First-principles data

| Crystal | Symmetry | System | Method | Calculated band gap [eV] | experiment |
|---|---|---|---|---|---|
| 6H-CSi | P63mc | +3% biaxial strain in the (0001) plane | HSE06@PBE | 2.8 | unstrained CSi (6H, P63mc): band gap = 2.86 eV (298 K, indirect) |
| ordered Hf0.5Zr0.5O2 | Cmmm | at 4 GPa | AM05 | 3.7 | - |
| CsNbO6W | Imma | - | r2SCAN meta-GGA | 3.1 | CsNbO6W (alloy, Fd-3m): band gap = 3.5 eV (diffuse reflectance) |
| BaGa2As2 | P21/c | -1.2% biaxial strain in the (001) plane | AM05 | 1.1 | - |